DFT results

BaY2Se4 in C2/m, monoclinic | HSEsol | computed smallest direct gap 2.49 eV | crystal density 4.71 g/cc [experiment: BaY2Se4 (CaFe2O4 type, Pnma): density 5.17 g/cm³ (X-ray)]
MnCuP in Pnma, orthorhombic | DFT-HSE06 | computed smallest direct gap 0.78 eV | crystal density 5.82 g/cc
Ra2SrMoO6 in R-3, rhombohedral | DFT-HSE06 | computed smallest direct gap 3.53 eV
FePdF6 in P-1, triclinic | r2SCAN+U | computed smallest direct gap 0.64 eV
LuAgSe2 in P212121, orthorhombic | DFT-HSE06 | computed smallest direct gap 2.01 eV
NaLuSe2 in R-3m, rhombohedral | DFT-HSE06 | computed smallest direct gap 3.92 eV
NaBaAlTe3 in Cmcm, orthorhombic, without spin polarization | DFT-r2SCAN | computed smallest direct gap 1.44 eV
ScP3O9 in Cc | r2SCAN+rVV10 | computed smallest direct gap 5.94 eV
WMoF6 in Fm-3m | DFT-r2SCAN | computed smallest direct gap 2.16 eV
Fe(OH)2F in Cc, monoclinic | DFT-HSE06 | computed smallest direct gap 3.97 eV
MgSiO3 in Pna21, orthorhombic | r2SCAN0 | computed smallest direct gap 8.11 eV | crystal density 3.22 g/cc | E_compound − E_competing phases 7 meV per atom [experiment: MgSiO3 (enstatite, Pbca): band gap 8.8 eV (300 K, normal-incidence specular reflectance), density 3.194 g/cm³ (298 K, X-ray diffraction)]
CsPbSb in P63mc, hexagonal | DFT-HSE06 | computed smallest direct gap 0.91 eV
Ba2TaIrSe6 in P-3m1, trigonal | HSEsol | computed smallest direct gap 1.04 eV | crystal density 7.31 g/cc | E_compound − E_competing phases 62 meV per atom
Li7N2F in P-3m1, trigonal | DFT-HSE06 | computed smallest direct gap 3.22 eV
malayaite (CaSnSiO5) | DFT-PBE | computed smallest direct gap 3.29 eV
PdO2 in Pnnm, orthorhombic | DFT-PBE | computed smallest direct gap 0.63 eV
Cs3NiO2(O2)2 in P-1, triclinic | r2SCAN+U | computed smallest direct gap 0.55 eV
ScCrBr6 in P-31c | DFT-HSE06 | computed smallest direct gap 3.33 eV
Sb2O3 in Iba2, orthorhombic | DFT-HSE06 | computed smallest direct gap 3.32 eV [experiment: Sb2O3 (orthorhombic, Pccn): optical gap 3.3 eV]
Be2NiS3 in P42/mmc, tetragonal | DFT-HSE06 | computed smallest direct gap 2.89 eV
Cu2TiTe3 in Imm2 | DFT-r2SCAN | computed smallest direct gap 0.57 eV
BaVHO2 in Cmcm, orthorhombic | r2SCAN+U+rVV10 | computed smallest direct gap 1.43 eV
CsScSe2 in R-3m, rhombohedral | DFT-HSE06 | computed smallest direct gap 2.92 eV
Lu2O2(CN2) in P-3m1 | DFT-HSE06 | computed smallest direct gap 5.16 eV
tetragonal GeO2 | DFT-r2SCAN | computed smallest direct gap 2.51 eV [experiment: optical gap 5.35 eV (rutile, direct-allowed transition)]
BaIn2SiS6 in P1 | DFT-HSE06 | computed smallest direct gap 3.43 eV
BaCaIrH5 in P4/nmm, tetragonal | DFT-HSE06 | computed smallest direct gap 1.22 eV
Li15Sb2As3 in Cmcm, orthorhombic | r2SCANh | computed smallest direct gap 1.42 eV | computed band gap in the presence of spin-orbit coupling 1.19 eV | crystal density 2.73 g/cc | E_compound − E_competing phases 11 meV per atom
OsAsSe in P21/c, monoclinic | DFT-HSE06 | computed smallest direct gap 1.90 eV
palmierite-type Ba3V2O8 | DFT-HSE06 | computed smallest direct gap 5.55 eV [experiment: band gap 3.8 eV (powder, diffuse reflectance)]
hexagonal LiSrPO4 | DFT-r2SCAN | computed smallest direct gap 5.23 eV
Cs6AuO2Br in P-6m2, hexagonal | DFT-HSE06 | computed smallest direct gap 2.64 eV